Calculated properties

We ran WC on NaAgO (space group P4/mmm, tetragonal) (remark: without LO-TO splitting) and found that its highest phonon wavenumber at q = 0 (without LO–TO splitting) is 591 cm-1.

We ran DFT-PBEsol on BaAg2SnS4 (space group I222, orthorhombic) (+1% biaxial strain parallel to (001)) (remark: doubtful: the gap is so narrow that the bands may be inverted) and found that its harmonic mean of the directional hole effective masses is 0.394 mₑ.

When TaVCo4 (space group F-43m, cubic) is calculated with MACE-MPA-0 (machine-learned potential), the lowest optical-branch frequency at the BZ center (negative for an imaginary mode) is 47.68 cm-1.

Experimentally, unstrained Sb (R-3m) has a volume of 29.99 Å³/atom (78 K, diffraction). When gray antimony (Sb) (+2.25% biaxial strain parallel to (11-20)) is calculated with DFT-PBE, the volume per atom is 33.1 A^3/atom.

When rock-salt NbC is calculated with PBEsol+SOC, the near-Fermi-level density of states (DOS, window half-width ≈ 0.2 eV) is 0.368 states/eV per atom and the average Fermi velocity is 8.077 10⁵ m/s.

When Zr3NiSi4 (space group Pm, monoclinic) (in the Zr3TiSi4 lattice) is calculated with DFT-PBEsol, the average nearest-neighbor distance is 2.520 Å and the average Ni-site bond length (7 nearest neighbors) is 2.670 Å.

When SnSi5Ge6 (space group P3m1, trigonal) (+3% biaxial strain parallel to (0001), zero out-of-plane strain) is calculated with PBE0 (remark: doubtful: the step to a band edge, which was taken from another method's bands, may not hold here), the calculated band gap Eg is 0.00 eV.

We ran DFT-PBE on PbAl2HfO6 (space group R32) and found that its calculated band gap Eg is 2.34 eV.

We ran DFT (LDA) on ordered Cd0.25Zn0.75Se (space group Cm, monoclinic) (under 12 GPa pressure) and found that its volume per atom is 20.2 A^3/atom.

Measurements on unstrained CuGaO2 (phase not stated) find an optical gap of 3.6 eV (direct absorption edge, at F and L points). When 2H-CuGaO2 (+0.8% biaxial strain parallel to (0001)) is calculated with AM05, the calculated band gap Eg is 0.86 eV.

Experiment gives unstrained SiC (2H, P63mc) a band gap of 3.3 eV (indirect). We ran GW (G₀W₀@PBE) on 2H-SiC (space group P63mc) (+1% biaxial strain in the (0001) plane) and found that its calculated band gap Eg is 3.27 eV.

When SnCuPF (space group P4/mmm, tetragonal) is calculated with DFT-PBE, the elastic constant C13 is 35.36 GPa, the elastic constant C33 is 285.0 GPa, the elastic constant C44 is 20.80 GPa, the isotropic Poisson ratio (VRH) is 0.281, the isotropic aggregate VP is 4.551 km s⁻¹ and the speed of sound (shear waves, polycrystal) is 2.513 km s⁻¹.

We ran DFT-PBE on ordered Ta0.5Nb0.5N (space group P-6, hexagonal) (-2.4% biaxial strain parallel to (0001), zero out-of-plane strain) (remark: doubtful) and found that its energy difference ΔE with respect to the unstrained lattice is 31.49 meV/atom.

When InGaTe2H2 (space group Pmm2, orthorhombic) is calculated with PET-MAD-S 1.6 (machine-learned potential), the volume per atom is 19.6 A^3/atom.

As measured, TiCu (amorphous) has a density of 6.25 g/cm³. We ran DFT-PBE on B2 TiCu (space group Pm-3m) and found that its a-axis lattice constant is 3.084 Å, its ρ is 6.309 g/cm3 and its average nearest-neighbor distance is 2.671 Å.

When MnCo2Pt (space group Pmm2, orthorhombic) is calculated with DFT-PBE, the volume per atom is 12.8 A^3/atom.

When CrNiAs8 (space group P-31c, trigonal) is calculated with DFT-PBE, the net magnetic moment μ is 0.18 Bohr magnetons per atom.

We ran DFT-PBE on CoZnTe2 (space group R-3m) and found that its elastic constant C13 is 41.16 GPa, its elastic constant C33 is 65.55 GPa, its elastic constant C44 is 19.80 GPa, its isotropic Poisson ratio (VRH) is 0.340, its isotropic aggregate VP is 3.424 km s⁻¹ and its speed of sound (shear waves, polycrystal) is 1.687 km s⁻¹.

We ran PBE+rVV10L on CdSnO2 (space group P4mm, tetragonal) and found that its harmonic mean of the directional hole effective masses is 0.805 mₑ.

When AgFeCrF6 (space group P4_2nm, tetragonal) is calculated with PBE+U, the maximum local spin moment is 3.790 μ_B.

When ordered Hg0.5Zn0.5S (space group P3m1, trigonal) is calculated with DFT-PBEsol, the volume per atom is 22.2 A^3/atom.

When ZrSSe (space group P3m1) is calculated with rev-vdW-DF2, the elastic constant C33 is 39.94 GPa and the elastic constant C44 is 11.31 GPa.

We ran GFN1-xTB (tight binding) on Ga2Al2BP5 (space group R3m) and found that its elastic constant C44 is 37.14 GPa, its isotropic Poisson ratio (VRH) is 0.293, its theoretical Vickers hardness (Hv, empirical model) is 5.843 GPa, its isotropic aggregate VP is 6.660 km s⁻¹, its speed of sound (shear waves, polycrystal) is 3.602 km s⁻¹ and its Debye characteristic temperature from elastic data is 441.0 K.

We ran DFT-PBE on Mn7Zn6Ge2 (space group Fd-3m) and found that its maximum local spin moment is 3.010 μ_B.

When Fe2Co2PdNi (space group Cm, monoclinic) is calculated with DFT (LDA), the average Co-site bond length (12 nearest neighbors) is 2.493 Å.

We ran DFT-PBE on a sheet of TiReS4 (-0.75% biaxial strain in its plane) and found that its near-Fermi-level density of states (DOS, window half-width ≈ 0.2 eV) is 0.317 states/eV per atom, its energy difference ΔE with respect to the unstrained lattice is 1.627 meV/atom and its mean in-plane 2D stress (positive = tensile) is -1.093 N/m.

We ran rev-vdW-DF2 on ScGe2SbTe5 (space group P3m1, trigonal) (-0.5% biaxial strain parallel to (0001)) and found that its calculated direct gap Eg,dir is 0.426 eV.

Experimentally, AlAs (zinc blende, F-43m) has a smallest direct gap of 3.03 eV (300 K). When wurtzite AlAs is calculated with GW (G₀W₀@PBE), the calculated direct gap Eg,dir is 2.581 eV.

When ordered AlP0.75As0.25 (space group Amm2, orthorhombic) is calculated with PET-OMAD-S (machine-learned potential), the lowest optical-branch frequency at the BZ center (negative for an imaginary mode) is 76.38 cm-1.

We ran PET-OMat-S (machine-learned potential) on V4In2BO (space group P-3m1, trigonal) (remark: doubtful: it relaxed to a cell whose proportions differ from the given one's by over 8%) and found that its volume per atom is 15.0 A^3/atom.

We ran DFT-PBE on Ta3SbO10 (space group Pm) (+1.5% uniaxial strain along [010]) and found that its me* is 0.64 mₑ.

When Cd2Zn6S5Se3 (space group P3m1, trigonal) is calculated with DFT-PBEsol, the a-axis lattice constant is 3.927 Å, the c-axis length is 26.01 Å, the ρ is 4.850 g/cm3, the average nearest-neighbor distance is 2.377 Å, the shortest bond length from Se to its first coordination sphere is 2.428 Å and the maximum first-shell Se–neighbour separation r_max is 2.606 Å.